First-principles data

- Pt₃B₂(101̄0) (space group R3̄c), film thickness 6.8 Å: HSE theoretical band gap 0.0 eV
- La₂Sr₂O₅(001) (space group Cmce), film thickness 10.2 Å: GGA-PBEsol theoretical band gap 2.6 eV
- Al₂Cu₃Au₂(001) (space group C2/m), film thickness 12.6 Å: HSE theoretical band gap 0.0 eV
- AlAg₆(112̄0) (space group R3̄), film thickness 7.6 Å: r²SCAN theoretical band gap 0.0 eV
- Hf₂Y₂N₃ (space group C2/m): HISS theoretical band gap 0.0 eV
- Sc10Ag8TlCd (space group I4/mmm): r²SCAN theoretical band gap 0.0 eV
- V2MnPd8, (100) film, about 13 Å thick (on the ordered crystal's own axes), with Au for the outermost Pd: HSE12s theoretical band gap 0.0 eV
- PbCdSe2 (space group P63mc), (10-10) surface, 11.0 Å film: r²SCAN theoretical band gap 1.7 eV
- KMnF3, (100) film, about 9 Å thick, with Cl for the outermost F: HSE12 theoretical band gap 4.8 eV
- full-Heusler GaNi₂Zr(110), film thickness 6.4 Å: HSE theoretical band gap 0.0 eV [measured: bulk GaNi2Zr (Fm-3m): band gap 0 eV (a metal, no gap)]
- Cu5Al4 (space group I4/mmm), (110) surface, 5.6 Å film: r²SCAN theoretical band gap 0.0 eV
- Al₃Nb₅ (space group I4/mcm): r²SCAN+D3(BJ)-ATM theoretical band gap 0.0 eV
- Co2GaAl, (110) film, about 8 Å thick, with In for the outermost Al: HSE theoretical band gap 0.0 eV
- PbCdEu(112̄0) (space group P6₃mc), film thickness 5.0 Å: GGA-PBEsol theoretical band gap 0.0 eV
- CrTl₂NaCl₆(101̄0) (space group P3̄m1), film thickness 11.9 Å: HSE theoretical band gap 3.9 eV
- TaNi7As2 (space group I4/mmm), (100) surface, 7.3 Å film: HSE theoretical band gap 0.0 eV